First-principles data

FeWSe4 in P2/c was studied in PET-OMat-S (machine-learned potential), where its average volume per atom equals 18.7 Å³/atom.

Within MGGAC, C22H8NiO6S12 in P2_1/c (under an applied pressure of 3 GPa) is found to have an effective mass of electrons of 1.83 m_e.

Within PET-MAD-S 1.6 (machine-learned potential), CdGa4Sb4Se in R3m (+1.6% equibiaxial strain in (0001), other strain components zero) is found to have a strain energy of 5.204 meV per atom and a mean in-plane stress (negative in compression) of 1.724 GPa.

Within DFT-r2SCAN, Pb3ZnTe4 in R-3m is found to have an average volume per atom of 31.8 Å³/atom.

Within TM, HfZrSiP in P-6m2 is found to have an average volume per atom of 18.6 Å³/atom.

Within rev-vdW-DF2+SOC, LaMnNP in P4/nmm (collinear AFM, moments changing sign from one (110) plane to the next) is found to have a total magnetic moment per atom of 0.00 Bohr magnetons per atom.

Within DFT-r2SCAN, W2RuNi2Si4 in P3m1 is found to have an average volume per atom of 14.7 Å³/atom.

Within HSE06+D3, C6H3I2NSe3 in P-1 is found to have an average volume per atom of 19.4 Å³/atom.

Ag2TiTe3 in Cmc21 was studied in SevenNet-0 (machine-learned potential), where its GH equals 7.43 GPa, its Hill-averaged Young's modulus equals 20.90 GPa, its Poisson's ratio (Hill) equals 0.406, its longitudinal wave speed cL in a polycrystal equals 2.934 km/s, its S-wave velocity of the polycrystalline material equals 1.164 km/s and its Debye temperature (elastic) equals 122.9 K.

Within mTASK, SnSe in I4/m (+1.6% biaxial strain in the (001) plane) is found to have a calculated E_gap of 2.41 eV. As measured, unstrained SnSe (orthorhombic Pnma layered) has a band gap of 0.83 eV (295 K, near-infrared absorption spectroscopy).

Within DFT-HSE06, CaNiSb2 in P4/nmm is found to have a calculated E_gap of 0.00 eV.

Within PET-OMAD-S (machine-learned potential), RuRh8 in I4/mmm (biaxial ε∥ = -1%, (001) plane) is found to have a strain energy of 4.372 meV per atom and a mean in-plane stress (negative in compression) of -5.320 GPa.